formula; space group; system; method; remark; result; lab value
tetragonal Pb2TiSnO6; I4mm, No. 107; -; HSEsol; -; calculated band gap 3.5 eV; -
cubic In4Si3O12; I-43d, No. 220; -; MACE-MPA-0 (machine-learned potential); without LO-TO splitting; highest phonon wavenumber at q = 0 (without LO–TO splitting) 963 cm-1; -
W2TiS5Se; -; two-dimensional crystal; r2SCAN+rVV10; doubtful; electron affinity (EA) 5.8 eV; -
wurtzite MgTe; P63mc; -; MACE-MPA-0 (machine-learned potential); -; relative energy vs. the sphalerite-type polymorph -3.75 meV/atom; -
orthorhombic In3P2Sb; Imm2, No. 44; -; DFT-PBEsol; doubtful: it includes the strain energy of another functional's geometry; formation enthalpy -0.1 eV atom⁻¹; -
tetragonal MgMn4O9; P4/n, No. 85; -; PBE+U; -; "a 7.586 Å; c-axis lattice parameter 4.921 Å"; -
plumbous oxide (PbO); -; two-dimensional crystal, -3% uniaxial strain in its plane, at right angles to a shortest lattice vector; rSCAN; -; valence band maximum below the vacuum level 4.8 eV; -
ZrNb3Si2Ge2; Pmm2; -1.6% biaxial strain in the (001) plane; DFT-PBEsol; -; "density of electronic states g(E) within roughly 0.2 eV on either side of the Fermi level 0.546 states/eV per atom; average in-plane stress (σxx + σyy)/2 (tensile > 0) -5.608 GPa"; -
Pt2NiCu3; P-3m1; -; DFT-PBEsol; doubtful: it includes the strain energy of another functional's geometry; formation enthalpy 0.0 eV atom⁻¹; -
tetragonal barium calcium tungsten oxide (Ba2CaWO6); I4/m, No. 87; -; DFT-PBEsol; -; atomic volume 15 Å3/atom; volume 14.76 Å³/atom (diffraction)
Hg5Se4Te; I-4m2; +2% uniaxial strain along [001]; Stillinger-Weber (force field); without LO-TO splitting; highest phonon wavenumber at q = 0 (without LO–TO splitting) 213 cm-1; -
cubic calcium difluoride (CaF2); Fm-3m, No. 225; -1% biaxial strain in the (001) plane; DFT-PBEsol; -; calculated direct gap Eg,dir 7.507 eV; unstrained CaF2 (Fm-3m): smallest direct gap 12.1 eV (far-UV reflectance)